First-principles data

AM05 run on intermetallic Cd3Zn5 in Pmm2, at 12 GPa finished: calculated electronic band gap = 0.00 eV
MACE-MPA-0 (machine-learned potential) run on K2NiF4-type Ba2RuO4 in I4/mmm, +1% uniaxial strain along [100] finished: cell volume per atom = 16.0 Å³ per atom
r²SCAN+D4 run on AgCuAs2Se2 in Pmn21 finished: density of states within about 0.4 eV of the Fermi energy = 0.111 states/eV per atom
GW (G₀W₀@PBE) run on rutile TiO2 in P42/mnm, +2.25% biaxial strain in the (001) plane, other dimensions held finished: calculated electronic band gap = 2.98 eV [expt.: unstrained TiO2 (rutile, P42/mnm): band gap 3.1 eV (bulk)]
PBEsol run on SrAl2SnO6 (strontium aluminum tin oxide) in P4/mmm finished: density of states within about 0.2 eV of the Fermi energy = 0.230 states/eV per atom
rev-vdW-DF2 run on Sb in Pm-3m, started as R-3m finished: cell volume per atom = 29.8 Å³ per atom [expt.: volume 31.55 Å³/atom (diffraction)]
SevenNet-0 (machine-learned potential) run on Pb2TiCrO6 in P4/mmm finished: lowest ω_opt(Γ) (< 0 if imaginary) = -135.6 1/cm
PBE run on ZnMnS2 (zinc manganese sulfide) in P3m1 finished: D_calc = 3.598 g/cm3, average nearest-neighbor distance = 2.386 angstrom, cell parameter a = 3.912 angstrom, c = 12.85 angstrom, Zn-site bond length averaged over the 4 nearest neighbours = 2.378 angstrom
PBEsol run on low cristobalite (SiO2), +2% uniaxial strain along [110] finished: cell volume per atom = 12.9 Å³ per atom [expt.: unstrained SiO2 (P41212): volume 14.27 Å³/atom (diffraction)]
GW (G₀W₀@PBE) run on Pb2SSe in P4/nmm, started as Pmn21 finished: calculated electronic band gap = 0.60 eV [expt.: PbS0.5Se0.5 (alloy, Fm-3m): band gap 0.33 eV (300 K)]
PBEsol run on Pb2TiSnO6 (lead titanium tin oxide) in P4mm finished: cell volume per atom = 13.0 Å³ per atom
PBE0@PBE run on LiHNb2O6 in R3, at 3 GPa finished: calculated electronic band gap = 5.57 eV
r²SCAN run on TiSn3Te8 in R-3m finished: formation energy per atom = -0.28 eV per atom
PBEsol run on NaKH4N2 in Pm (remark: doubtful) finished: hole effective mass (harmonic mean over directions) = 1.134 mₑ
PET-OMat-S+D3(BJ) (machine-learned potential) run on In2TeSe in R3m, at 2 GPa finished: cell volume per atom = 30.1 Å³ per atom
PBEsol run on MgZnO2 (magnesium zinc oxide) in P4mm finished: formation energy per atom = -2.11 eV per atom
PBEsol run on Mg2PI in P3m1 finished: Hill shear modulus = 9.21 GPa, Young's modulus E in the Hill approximation = 24.59 GPa, elastic stiffness c11 = 61.09 GPa, elastic stiffness c12 = 33.77 GPa, elastic stiffness c13 = 8.93 GPa
PET-OMAD-S+D3(BJ) (machine-learned potential) run on Se in P3121, -1% uniaxial strain along [11-20] finished: strain energy per atom = 0.173 meV atom⁻¹, longitudinal stress in uniaxial tension (+) or compression (−) = -0.486 GPa
PBEsol run on InAlN2 in R3m, -0.8% uniaxial strain along [0001] finished: calculated direct gap Eg,dir = 0.491 eV [expt.: Al0.5In0.5N (alloy, wurtzite, P63mc): optical gap 2.56 eV (film, sputtered on sapphire, degenerate n-type 10^20-10^21 cm-3, Burstein-Moss shifted)]
PBEsol run on B3 ZnO finished: bulk modulus B = 145 GPa [expt.: ZnO (wurtzite, P63mc): bulk modulus 142.6 GPa]
LDA run on InFeO3 (indium iron oxide) in R-3c finished: cell volume per atom = 9.8 Å³ per atom [expt.: InFeO3 (P63/mmc): volume 11.67 Å³/atom (296 K, diffraction)]
revTPSS run on intermetallic MnFe2Pt in Pmm2, -3% uniaxial strain along [010] finished: density of states within about 0.2 eV of the Fermi energy = 0.798 states/eV per atom, DOS spin polarization near EF = -31.38 %, largest single-site spin moment (m_max) = 3.380 μ_B
PBEsol run on Ag2CuBr3 (silver copper bromide) in P-3m1 finished: cell volume per atom = 21.3 Å³ per atom
PBEsol+D3(BJ) run on Zn2SSe in R3m finished: formation energy per atom = -0.73 eV per atom
PBEsol run on Y4MgZnS8 in F-43m finished: cell volume per atom = 23.5 Å³ per atom
PBE run on TiMo2N3 (titanium molybdenum nitride) in P-3m1 finished: formation energy per atom = -0.77 eV per atom
PBE run on In2PAs in P3m1 (remark: doubtful) finished: elastic stiffness c44 = 22.21 GPa, Hill-averaged Poisson ratio = 0.292, hardness (Vickers, empirical estimate) = 3.875 GPa, aggregate compressional wave velocity VP = 4.195 km/s, S-wave velocity of the polycrystalline material = 2.272 km/s, Debye temperature ΘD from the average sound velocity = 248.5 K
PBEsol run on intermetallic MnZn4 in Im-3m, +1% uniaxial strain along [001] (remark: not the ground state) finished: largest single-site spin moment (m_max) = 2.776 μ_B, strain energy per atom = -0.003 meV atom⁻¹, longitudinal stress in uniaxial tension (+) or compression (−) = -0.005 GPa
LDA run on CsLiTa2O6 (cesium lithium tantalum oxide) in Fm-3m finished: electron effective mass m* = 0.39 mₑ
PBE run on Hf2SeSF4 in P4/mmm finished: cell volume per atom = 21.4 Å³ per atom
r²SCAN run on GeSiCSn in P3m1 (remark: doubtful: it includes the strain energy of another functional's geometry) finished: formation energy per atom = 0.44 eV per atom
PBE+D3(BJ) run on GaInSeTe in P-6m2 finished: bulk modulus B = 27 GPa